formula, symmetry, system, method, result, experimental value
Ca4FeO5, I4/m, -, DFT-PBEsol, K_0 126 GPa, -
ZrReS4, C2/m, "freestanding sheet, 1 layer", DFT (LDA), work function φ 5.8 eV, -
ScCo2Sn, P4/mmm, -, DFT-HSE06, C13 20.79 GPa; C33 82.74 GPa; C44 73.10 GPa; maximum local spin moment 1.248 μB; Poisson's ratio from the Hill-averaged bulk and shear moduli 0.112; polycrystalline P-wave velocity 4.540 km s⁻¹, "ScCo2Sn (Fm-3m): ordered moment = 0.55 μB (for Co, magnetization at 5 K)"
Ir2CoZn(1 0 0), I-4m2, 9.2 Å film, DFT-HSE06, density of electronic states g(E) within roughly 0.2 eV on either side of the Fermi level 0.429 states/eV per atom; spin polarisation in the vicinity of the Fermi level 15.66 %; maximum local spin moment 2.160 μB, -